Se₅S in P1, +2% uniaxial deformation along [001]
functional: HSE06@PBE
calculated direct band gap: 1.979 eV

SnMgO₂ in P2₁/m, -1.5% equibiaxial strain in (001), other strain components zero
functional: PBE0@PBE
calculated direct band gap: 3.754 eV

SiGe in P3m1, +2% isotropic strain within the (0001) plane
functional: PBEsol
lattice constant a: 4.001 angstrom
c-axis length: 12.77 angstrom
ρ_calc: 3.780 g cm⁻³
mean nearest-neighbor separation: 2.403 angstrom
shortest Si–neighbor distance in the first coordination shell: 2.351 angstrom
maximum first-shell Si–neighbour separation r_max: 2.436 angstrom

B4P2AsSb in Pmm2, +1% uniaxial strain along [001]
functional: PBEsol
wavenumber of the lowest-lying optical phonon at the Brillouin zone centre (negative if imaginary): 132.9 cm^-1

marcasite ruthenium diphosphide
functional: PBEsol
average volume per atom: 14.3 Å³/atom
measured: volume 14.42 Å³/atom (diffraction)

Bi₅Sb₃ in R3m
functional: PW91
C44: 14.42 GPa
VRH Poisson's ratio: 0.284
longitudinal wave velocity of the polycrystalline aggregate: 2.565 km/s
vt (polycrystal): 1.409 km/s
Debye temperature from elastic constants: 142.7 K

K₄SnS₄ in P4̄3m
functional: PET-MAD-S 1.6 (machine-learned potential)
modulus of rigidity (Hill average): 11.13 GPa
Young's modulus (Voigt–Reuss–Hill average): 28.10 GPa
C11: 39.55 GPa
C12: 9.79 GPa
C44: 9.15 GPa

B2 RuHf in Pm3̄m
functional: PBEsol
average volume per atom: 16.4 Å³/atom
measured: volume 16.90 Å³/atom (diffraction)

BST50 (BaSrTi₂O₆) in Pmm2
functional: PBE
formation energy from the elements: -3.27 eV per atom

hexagonal YAlO3 in P63/mmc, +4.5% biaxial strain in the (11-20) plane, other dimensions held
functional: PBE0@PBE
calculated band gap: 5.40 eV

Ge₂Sb₂Se₅ in Cm, +1.6% isotropic strain within the (010) plane
functional: LAK
calculated band gap: 0.20 eV

CuTlF₄ in R3̄m
functional: PBE+U
magnetization M: 0.11 Bohr magnetons per atom

Pb₂Se₂VO₈Cl in P2₁, at 6 GPa
functional: LDA
remark: doubtful
harmonic average of the effective mass of holes over crystal directions: 2.601 m₀

alpha-diniobium carbide in Pnma, +2.25% isotropic strain within the (001) plane
functional: PBEsol
maximum first-shell C–neighbour separation r_max: 2.246 angstrom
strain perpendicular to the (001) plane: -1.523 %

InGaNSb in R3m
functional: TPSS
near-Fermi-level density of states (DOS, window half-width ≈ 0.2 eV): 0.204 states/eV per atom

CoCu₃Al₈ in C2, +1.5% isotropic strain within the (001) plane
functional: PBEsol
maximum first-shell Al–neighbour separation r_max: 3.214 angstrom
strain perpendicular to the (001) plane: -1.871 %

PtTe in R-3m
functional: PBE+D3(BJ)
average volume per atom: 22.3 Å³/atom
measured: volume 22.65 Å³/atom (diffraction)

SrCr2As2 in I4/mmm, +3.6% uniaxial strain along [001]
functional: BLYP
near-Fermi-level density of states (DOS, window half-width ≈ 0.2 eV): 0.662 states/eV per atom
largest local spin magnetic moment μ_spin: 2.412 μB
measured: SrCr2As2 (I4/mmm): ordered moment 1.9 μB (for Cr, give or take 0.1, at 12 K, by neutron diffraction, on a polycrystal)

lithium lanthanum tungstate (LiLaW₂O₈) in I4̄
functional: RPBE
remark: doubtful: it includes the strain energy of another functional's geometry
formation energy from the elements: -2.45 eV per atom

NaCl-type strontium telluride, -1.2% uniaxial deformation along [001]
functional: LDA
average volume per atom: 34.4 Å³/atom

Mg₃F₂Br₄ in I4/mmm
functional: LDA
average volume per atom: 24.7 Å³/atom

Si₃CO₈ in C2/m
functional: PBE
average volume per atom: 8.0 Å³/atom

GeSc₂SeTe₃ in Imm2, -3.6% equibiaxial strain in (001), other strain components zero
functional: SevenNet-l3i5 (machine-learned potential)
strain energy: 29.38 meV/atom
mean in-plane stress (negative in compression): -5.134 GPa

NbVN₂ in P6̄, -3% isotropic strain within the (0001) plane
functional: r2SCAN
average volume per atom: 9.2 Å³/atom

Ta₂NbW₂C₅ in R3̄m
functional: RPBE
calculated band gap: 0.00 eV

cadmium chloride (CdCl₂), two-dimensional (2D) nanosheet
functional: PBE0@PBE
calculated band gap: 6.16 eV

CdSnO2 in P4mm, at 3 GPa
functional: HSE06@PBE
calculated direct band gap: 1.652 eV

BaFe2ZrO6 in P4/mmm
functional: PBEsol
magnetization M: 0.50 Bohr magnetons per atom

selenium (Se) in P3₁21, +1.5% isotropic strain within the (0001) plane
functional: PBE+D3(BJ)
effective mass of electrons: 0.12 m₀

Co3NiCu in R3m, +1.6% uniaxial strain along [0001]
functional: RPBE
near-Fermi-level density of states (DOS, window half-width ≈ 0.2 eV): 0.911 states/eV per atom
near-EF spin polarization: -65.60 %
largest local spin magnetic moment μ_spin: 1.645 μB

YHF₂ in P4/mmm
functional: SevenNet-l3i5 (machine-learned potential)
remark: without LO-TO splitting
top zone-centre optical mode: 1589 cm^-1

MnFe₄Co₃ in Cmm2, +1.5% equibiaxial strain in (001), other strain components zero
functional: MACE-MPA-0 (machine-learned potential)
strain energy: 6.324 meV/atom
mean in-plane stress (negative in compression): 5.693 GPa